DFT results

phi-AgIn2 [I4/mcm]; r²SCAN (remark: doubtful: the k-mesh, or the interpolation on it, may be too coarse); D(E) averaged from about 0.2 eV below to about 0.2 eV above EF: 0.379 states/eV per atom
Al3 In1 Mg2 O8 [R-3m]; GGA-PBEsol (remark: without LO-TO splitting); maximum zone-center phonon frequency (no LO-TO splitting): 690 cm-1
Mn2 Nb1 Ni1 O6 [R3]; GGA-PBEsol (remark: not the ground state); theoretical density: 5.771 g cm⁻³; mean NN distance: 1.952 Å; lattice constant a: 5.014 Å; c-axis lattice parameter: 14.17 Å; average nearest-neighbor distance at the 6-coordinate Ni site: 2.090 Å
P1 Se1 [P-3m1], +0.75% uniaxial strain along [11-20]; PBE+D3(BJ); mean transverse strain ε_trans: -0.276 %
Ni2In-type Cu2In, at 10 GPa; r²SCAN; lattice constant a: 4.312 Å; c-axis lattice parameter: 5.168 Å; theoretical density: 9.654 g cm⁻³; mean NN distance: 2.521 Å; mean distance between the Cu site and its first-shell neighbors: 2.732 Å; vs experimental value: Cu2In (P63/mmc) at ambient pressure: a = 4.294, c = 5.233 Å (powder X-ray diffraction)
ordered Hf0.5Zr0.5O2 [P21/m]; GGA-PBEsol; theoretical density: 7.997 g cm⁻³; mean NN distance: 2.065 Å; lattice constant a: 5.399 Å; b-axis length: 3.451 Å; c-axis lattice parameter: 7.679 Å; conventional unit cell angle β: 104.4 deg
Ruddlesden–Popper Sr3Ru2O7 [I4/mmm]; DFT-LDA; calculated Eg: 0.0 eV
In5GaP6 [P-4m2], +2% uniaxial strain along [001]; GGA-PBE; calculated Eg: 0.4 eV
In3Ga2P2As3 [R3m]; GGA-PBEsol; cell volume per atom: 25 A^3/atom
Al3 Ga2 In2 P7 [I-4m2]; DFT-LDA (remark: doubtful); conduction-band effective mass: 0.28 m_0
ordered Hg0.5Zn0.5Se [P63mc]; Stillinger-Weber (force field); Hill-averaged shear modulus GH: 22.44 GPa; Young's modulus (Voigt–Reuss–Hill average): 59.75 GPa; C11: 100.2 GPa; C12: 47.42 GPa; C13: 38.57 GPa; C33: 84.48 GPa
ordered Ta0.5Nb0.5N [Pmm2], at 3 GPa; GGA-PBE; cell volume per atom: 11 A^3/atom